{"formula": "Ni8MgMn3Sn4", "sg": "Pm-3m", "xc": "PBEsol", "magnetic moment per atom [μ_B/atom]": 0.75}
{"formula": "K4HgP2", "sg": "R-3m", "xc": "AM05", "average volume per atom [Å³/atom]": 35.4, "experiment": "volume 35.78 Å³/atom (diffraction)"}